Formula & Space group & Case & observed & Functional & Remark & Result \\
\hline
rock-salt ScAs & - & $\mathrm{As_{i}}$[0] defect, 32-atom cell, As-rich & - & DFT (LDA) & doubtful: it includes the strain energy of another functional's geometry & defect formation enthalpy ΔH$_f$ 3.69 eV \\
Ta$_2$VC$_3$ & #71 & (001)-oriented surface, 9.1 Å film & - & DFT (LDA) & - & work function φ 4.24 eV \\
TiInO$_3$ & #161 & - & - & RPBE & doubtful: it includes the strain energy of another functional's geometry & ΔE$_{mix}$ vs. R$\bar{3}$c In$_2$O$_3$ and R$\bar{3}$c Ti$_2$O$_3$ 84.66 meV per atom \\
Sn$_4$Ge$_2$Se$_3$Te$_3$ & #6 & $\mathrm{Sb_{Ge}}$ defect (next to 1 Se and 5 Te), 1 in 4 & - & r²SCAN+rVV10 & - & energy of substitution 0.63 eV \\
TiTaSi4 & F222 & (110) surface, 4.1 Å film & - & DFT (r2SCAN) & - & γ$_{surf}$ 2.05 J/m^2 \\
Pt$_3$Hg & #221 & (111)-oriented surface, 11.6 Å film & - & DFT (r2SCAN) & - & work function φ 5.22 eV \\
ZrCrCN & #156 & (11$\bar{2}$0)-oriented surface, 9.1 Å film & - & DFT (LDA) & doubtful & work function φ 3.27 eV \\
PbSiSn$_2$ & #8 & - & - & PET-OMat-S (machine-learned potential) & - & E$_{form}$ 0.21 eV atom⁻¹ \\
Al$_2$GaAs$_3$ & #156 & (11$\bar{2}$0)-oriented surface, 6.0 Å film & - & DFT (PBE) & - & electron affinity (EA) 5.03 eV \\
In$_2$Ga$_2$AlAs$_5$ & #44 & - & - & PET-OMAD-S (machine-learned potential) & - & Voigt–Reuss–Hill shear modulus 29.58 GPa; E$_{VRH}$ 76.17 GPa \\
SnMoS$_2$Se$_2$ & #6 & - & - & PBE+D3(BJ) & - & length of lattice vector a 6.103 Å; unit-cell parameter b 3.429 Å; c 6.417 Å; theoretical density 5.759 g/cm3; nearest-neighbor distance averaged over all atoms 2.479 Å; β (conventional cell) 110.3 degrees \\
Al$_7$As$_4$Sb$_3$ & #160 & - & Al7As4Sb3 (alloy, F-43m): band gap 1.64 eV (film, photocurrent spectrum) & RPBE & - & calculated largest energy gap near the Fermi level 0.666 eV; calculated E$_{gap}$ (HOMO-LUMO) 0.666 eV \\
YSc & #187 & (11$\bar{2}$0)-oriented surface, 13.8 Å film & - & PET-OMAD-S (machine-learned potential) & - & γ$_{surf}$ 1.07 J/m^2 \\
KMgAs & #129 & $\mathrm{Al_{Mg}}$ defect, 1 in 8 & - & DFT (PBE) & - & energy of substitution 1.33 eV \\
MgZnHgTe$_3$ & #44 & (100)-oriented surface, 8.9 Å film & - & DFT (PBE) & - & electron affinity (EA) 3.55 eV \\
ScSbSeTe2 & R3m & - & - & PET-OMAD-S+D3(BJ) (machine-learned potential) & - & volume 26.4 Å³/atom \\